Calculated properties

crystal  space group  system  measured  method  remark  result
Sc<sub>3</sub>AlO<sub>6</sub>  Cm, No. 8  -  -  DFT (PBE)  -  calculated lowest direct bandgap 3.765 eV
MnVNP  Cc, No. 9  (001) biaxial strain, ε = +0.8%  -  DFT-LDA  doubtful: the average over energy may be far from the value at the Fermi level itself, and can even change the other way  density of states N(E) averaged over approximately E<sub>F</sub> ± 0.4 eV 0.771 states/eV per atom
In<sub>2</sub>AlN<sub>2</sub>Sb  P3m1, No. 156  -  -  PBEsol+D3(BJ)  -  density of states N(E) averaged over approximately E<sub>F</sub> ± 0.2 eV 0.223 states/eV per atom
MoSn<sub>2</sub>  P6<sub>4</sub>22, No. 181  -  -  MACE-MPA-0 (machine-learned potential)  without LO-TO splitting  highest Γ-point phonon frequency 154 cm⁻¹
AlBAs<sub>2</sub>  R3m, No. 160  -  -  DFT (r2SCAN)  -  calculated lowest direct bandgap 0.875 eV
ordered Hg<sub>0.5</sub>Zn<sub>0.5</sub>Se  R3m, No. 160  -  -  DFT (PBE)  -  cell volume per atom 27.3 Å3/atom
Mo4SSe7  Cm  at 4 GPa  -  PET-OMAD-S+D3(BJ) (machine-learned potential)  -  cell volume per atom 17.5 Å3/atom
CaAgAs  P6<sub>3</sub>/mmc, No. 194  in the unit cell of SrAgAs  -  PBE+D3(BJ)  doubtful  density of states N(E) averaged over approximately E<sub>F</sub> ± 0.2 eV 0.019 states/eV per atom
W2GeSi3  Imma  at 1.5 GPa  -  DFT (PBE)  -  longest W–neighbour distance in the first coordination sphere 2.713 Å; (V − V<sub>0</sub>)/V<sub>0</sub> -0.715 %
Al<sub>4</sub>PN<sub>3</sub>  Cm, No. 8  -  -  DFT (PBEsol)  -  v<sub>t</sub> (polycrystal) 5.085 km s⁻¹; elastic-constant Debye temperature T<sub>D</sub> 725.0 K
wurtzite ZnS  P63mc  +0.5% uniaxial strain along [0001]  unstrained ZnS (F-43m): highest zone-centre phonon 276.9 cm⁻¹ (inelastic neutron scattering at room temperature)  DFT (PBE)  without LO-TO splitting  highest Γ-point phonon frequency 319 cm⁻¹
Y<sub>3</sub>PbC  Pm-3m, No. 221  in the unit cell of La<sub>3</sub>PbC  -  PET-MAD-S 1.6 (machine-learned potential)  -  longitudinal acoustic velocity (polycrystalline average) 4.060 km s⁻¹; v<sub>t</sub> (polycrystal) 2.677 km s⁻¹; elastic-constant Debye temperature T<sub>D</sub> 286.8 K
Sc<sub>3</sub>YGaN<sub>5</sub>  R3m, No. 160  -  -  PET-MAD-S 1.6 (machine-learned potential)  -  formation energy -1.72 eV per atom
RuNi  P4/mmm, No. 123  in the unit cell of RuIr  -  DFT-LDA  -  net magnetic moment μ 0.00 μB per atom
ordered Ge<sub>0.75</sub>Si<sub>0.25</sub>  P-4m2, No. 115  -  -  LDA+SOC  doubtful: it includes the strain energy of another functional's geometry  formation energy 0.01 eV per atom
ReSSe  P-6m2, No. 187  -  -  optB88-vdW  -  cell volume per atom 19.7 Å3/atom
HfZr3O8  Amm2  +1.5% biaxial strain in the (001) plane  -  DFT (PBEsol)  -  strain energy per atom 8.294 meV/atom; mean biaxial stress (tension positive) 8.283 GPa
wurtzite AlN  P63mc  -4.5% uniaxial strain along [11-20], other dimensions held  -  DFT (PBE)  -  CBM effective mass 0.31 m_e
MgZnSn2O6  R3  +3% biaxial strain in the (11-20) plane  -  DFT (PBE)  -  c-axis lattice parameter 14.74 Å; density ρ 5.727 g/cc; mean distance to the closest neighbouring atom 2.061 Å; d<sub>min</sub>(Zn–first shell) 2.037 Å; longest Zn–neighbour distance in the first coordination sphere 2.101 Å; out-of-plane strain ε<sub>⊥</sub> for the (11-20) orientation -2.172 %
Ni<sub>2</sub>InSb  P2<sub>1</sub>, No. 4  external pressure of 4 GPa  -  DFT (PBE)  -  longest In–neighbour distance in the first coordination sphere 3.229 Å; (V − V<sub>0</sub>)/V<sub>0</sub> -3.869 %
SnPtS<sub>3</sub>Se  -  nanosheet, uniaxially strained by +6% along a shortest lattice vector, transverse dimensions unchanged  -  DFT (PBE)  -  mean distance to the closest neighbouring atom 2.469 Å; thickness excluding van der Waals radii 2.719 Å; d<sub>min</sub>(Se–first shell) 2.546 Å; longest Se–neighbour distance in the first coordination sphere 2.718 Å
O3-potassium chromium disulfide  -  -  ordered moment 3.04 μB (for Cr, powder neutron diffraction)  WC  -  maximum site-projected spin moment 2.794 μB
ordered Sn<sub>0.5</sub>Ge<sub>0.5</sub>Se  -  nanosheet, biaxially strained in plane by +2%  -  revTPSS  doubtful  ionization potential 4.81 eV
SrPbTi<sub>2</sub>O<sub>6</sub>  Pmm2, No. 25  shear strain of +1.5% between the [001] and [100] directions  -  DFT (r2SCAN)  -  strain energy per atom 0.637 meV/atom; σ<sub>shear</sub> 1.107 GPa
9R lithium metal  -  -  Li (Im-3m): longitudinal speed of sound 6.033 km/s, transverse speed of sound 2820 m/s, or 2.82 km/s (at 12 MHz); Li (bcc, Im-3m): Poisson's ratio 0.362 (298 K, annealed); Li (phase not stated): Debye temperature 344 K (mostly from low-temperature calorimetry)  MEAM (force field)  -  elastic stiffness coefficient c<sub>44</sub> 4.25 GPa; ν (Hill average) 0.323; longitudinal acoustic velocity (polycrystalline average) 6.182 km s⁻¹; v<sub>t</sub> (polycrystal) 3.160 km s⁻¹; elastic-constant Debye temperature T<sub>D</sub> 380.5 K
LiCaHGeO<sub>4</sub>  P2<sub>1</sub>, No. 4  -  -  MACE-MPA-0+D3(BJ) (machine-learned potential)  -  softest optical mode frequency at q = 0 (negative if unstable) 116.6 cm⁻¹
orthorhombic sodium hydroxide  -  +4.5% (001) biaxial strain, out-of-plane dimension fixed  -  GW (G0W0 from PBE)  -  calculated lowest direct bandgap 5.560 eV
ordered Cs<sub>0.5</sub>K<sub>0.5</sub>SnCl<sub>3</sub>  P4/mmm, No. 123  -  -  DFT (PBEsol)  -  hole eff. mass (directional harmonic avg.) 0.061 m_e
Sn<sub>3</sub>SSe<sub>2</sub>  Immm, No. 71  -  -  DFT (r2SCAN)  -  formation energy -0.40 eV per atom
HfW<sub>2</sub>NbC<sub>4</sub>  Pmm2, No. 25  -  -  WC  -  cell volume per atom 11.2 Å3/atom
Co3Ni2Ru  P-3m1  -  -  DFT (PBE)  -  density ρ 9.486 g/cc; mean distance to the closest neighbouring atom 2.499 Å; unit-cell parameter a 2.546 Å; c-axis lattice parameter 12.32 Å; average Ru-site bond length (12 nearest neighbors) 2.570 Å
CuAu-ordered In<sub>0.5</sub>Ga<sub>0.5</sub>Sb  P-4m2, No. 115  -  -  PET-OMAD-S+D3(BJ) (machine-learned potential)  -  K<sub>0</sub> 51 GPa